Simulation summary

monoclinic CaGe$_{2}$O$_{5}$; rigid-ion Morse (force field); V/N: 11.8 Å3/atom [measured: CaGe2O5 (P1): volume 11.28 Å³/atom (diffraction)]
MgCd$_{4}$STe$_{4}$ (space group No. 160); HSE06; calculated minimum direct band gap: 1.253 eV; harmonic average of the effective mass of holes over crystal directions: 0.309 m₀
GaIr$_{2}$YCa (space group No. 44); PBEsol; incompressibility: 119 GPa
Sc$_{2}$Y$_{3}$SiTe$_{5}$ (space group No. 12), (010) in-plane biaxial strain of +1.6%; r²SCAN; mean density of states in a window of roughly ±0.4 eV centred on E$_{F}$: 0.321 states/eV per atom; elastic strain energy: 6.175 meV per atom; average in-plane stress (tensile positive): 1.976 GPa
Ba2PtCu (space group R3m), -0.75% biaxial strain in the (0001) plane; PET-OMat-S (machine-learned potential); V/N: 37.1 Å3/atom
schneiderhöhnite (Fe$_{4}$As$_{5}$O$_{13}$); vdW-DF2 (remark: not the ground state; doubtful: it includes the strain energy of another functional's geometry); formation energy from the elements: -1.33 eV per atom
LaNi7O12 (space group Im-3); HSE06; maximum atom-resolved spin moment: 1.142 μ_B
BaCaZn2 (space group R3m); HSE06; mean density of states in a window of roughly ±0.2 eV centred on E$_{F}$: 0.737 states/eV per atom; mean Fermi speed: 3.855 10⁵ m/s
WMo3 (space group P2/m), +1.5% uniaxial strain along [001], other dimensions held; BLYP; mean density of states in a window of roughly ±0.2 eV centred on E$_{F}$: 0.635 states/eV per atom; mean Fermi speed: 6.906 10⁵ m/s
NbBSe (space group No. 166); MS-B86bl; mean density of states in a window of roughly ±0.2 eV centred on E$_{F}$: 0.225 states/eV per atom
Pt$_{3}$ZrSr$_{2}$Sb$_{4}$ (space group No. 115), (001) in-plane biaxial strain of -2.4%; PBEsol (remark: doubtful); elastic strain energy: 8.734 meV per atom
BaAgN (space group C2/c), +2.4% uniaxial strain along [010]; PBEsol; V/N: 22.1 Å3/atom
Ta4InC2As (space group P-6m2); HSE06; V/N: 14.8 Å3/atom
In$_{2}$SSe$_{2}$ (space group No. 71), lattice fixed to that of Sc$_{2}$SSe$_{2}$; SCAN (remark: doubtful: the gap is so narrow that the bands may be crossed or inverted); calculated minimum direct band gap: 0.658 eV
Zn$_{5}$Ag (space group No. 65), (001) in-plane biaxial strain of -2.4%; PET-OMat-S (machine-learned potential); elastic strain energy: 2.649 meV per atom; average in-plane stress (tensile positive): -1.397 GPa
VBr3, sheet, on the lattice of VCl3; PBEsol; workfunction: 5.21 eV